DFT results

Compound; Space group; Case; Functional; Result; expt.
InBr (indium(I) bromide); Cmcm; -; AM05; computed smallest direct gap 1.181 eV; smallest direct gap 2.33 eV (2 K, polarised reflection)
Ga2Se3S2; Cm; -; DFT (LDA); computed smallest direct gap 1.476 eV; -
CuHg2ScSe4; Cm; -; hybrid DFT (HSE06); computed smallest direct gap 1.105 eV; -
Sr4CdS5; I4/mmm; -; DFT (r2SCAN); computed smallest direct gap 2.238 eV; -
AgNa2VSe4; I-42m; -; hybrid DFT (HSE06); "computed smallest direct gap 1.427 eV; hole effective mass (harmonic mean over directions) 0.723 mₑ"; -
Ag2SiS3; P21/c; under uniaxial strain of +1% in the [010] direction; GW (G₀W₀@r2SCAN); computed smallest direct gap 2.668 eV; -
PICl6; P-421m; P = 4 GPa; HSE06+D3; "computed smallest direct gap 3.828 eV; median photon energy hν for optical transitions 9.641 eV"; -
ordered Ga0.75Al0.25P0.25As0.75; Pmm2; cell parameters taken from Ga3AlPSb3; GW (G₀W₀@HSE06); computed smallest direct gap 0.696 eV; -